Simulation summary

Q: What does PET-OMat-S (machine-learned potential) give for HfZrSi2O8 [Pmmm, #47]?
A: The cell volume per atom is 10.7 Å³/atom.

Q: What does DFT-PBEsol give for Mg3ZnO4 [Cmmm, #65] (-1.6% [010] uniaxial strain)?
A: The cell volume per atom is 9.5 Å³/atom.

Task: estimate the PBE+D3(BJ) result for rock-salt caesium chloride [Fm-3m, #225] (remark: without LO-TO splitting).
Answer: highest optical phonon frequency at Γ 98 cm^-1
Experiment gives CsCl (Pm-3m) a highest zone-centre phonon of 101 cm⁻¹ (film, far-infrared transmission).

Task: estimate the DFT-PBE result for Cs2PbSnBr6 [P4/mmm, #123] (uniaxial [100] strain of +3.6%, laterally clamped).
Answer: energy relative to the unstrained structure 6.181 meV/atom and longitudinal stress in uniaxial tension (+) or compression (−) 1.254 GPa

Q: What does DFT (r2SCAN) give for NiSi (nickel monosilicide) [Pmmn, #59] (uniaxial [100] strain of -2.25%, laterally clamped) (remark: without LO-TO splitting)?
A: The highest optical phonon frequency at Γ is 428 cm^-1.
As measured, NiSi (Pnma) has a highest zone-centre phonon of 398 cm⁻¹ (film, Raman scattering at room temperature).

Task: estimate the PET-MAD-S 1.6 (machine-learned potential) result for In4Al4P4Sb3As [R3m, #160] (+1% biaxial strain in (0001), no Poisson relaxation).
Answer: energy relative to the unstrained structure 2.345 meV/atom and average in-plane stress (σxx + σyy)/2 (tensile > 0) 1.383 GPa

Q: What does DFT (LDA) give for CaZrO3 (calcium zirconium trioxide) [P3m1, #156] ((0001) biaxial strain, ε = -1%)?
A: The lattice parameter a is 3.490 angstrom, the c-axis lattice parameter is 5.662 angstrom, the D_calc is 4.984 g/cm3, the mean nearest-neighbor separation is 2.120 angstrom, the minimum first-shell coordination distance d_min of O is 1.990 angstrom and the distance from O to its farthest first-shell neighbor is 2.587 angstrom.
In the lab, unstrained CaZrO3 (perovskite type, Pnma) shows a density of 4.621 g/cm³ (X-ray cell volume).

Q: What does r2SCAN+rVV10 give for ThB12 (thorium dodecaboride) [Fm-3m, #225] (5 GPa)?
A: The cell volume per atom is 8.3 Å³/atom.

Task: estimate the hybrid DFT (HSE06) result for Rb2NiF6 [Fm-3m].
Answer: calculated direct band gap 4.419 eV

Task: estimate the DFT-PBE result for CsAuCuBr3 [Ama2, #40] (lattice parameters set to CsAuCuI3 values).
Answer: mean nearest-neighbor separation 2.659 angstrom and Br-site bond distance averaged over the first neighbor shell 2.790 angstrom

Q: What does DFT (r2SCAN) give for LiLuCr3O8 [P3m1, #156]?
A: The net magnetization is 0.46 Bohr magnetons per atom.

Task: estimate the revPBE result for gamma-nickel.
Answer: elastic modulus C12 145.6 GPa, elastic modulus C44 121.8 GPa, maximum atom-resolved spin moment 0.635 μB, νH 0.291, longitudinal sound velocity vl (polycrystalline) 5.855 km/s and transverse elastic wave velocity in the polycrystal 3.180 km/s
In experiments on it, the C12 is 150 GPa (rounded values), the C44 is 122 GPa (single crystal, 298 K, zero magnetic field), the ordered moment is 0.62 μB (for Ni, neutron scattering), the Poisson's ratio is 0.31 (293 K), the longitudinal speed of sound is 5.79 km/s and the transverse speed of sound is 3.15 km/s.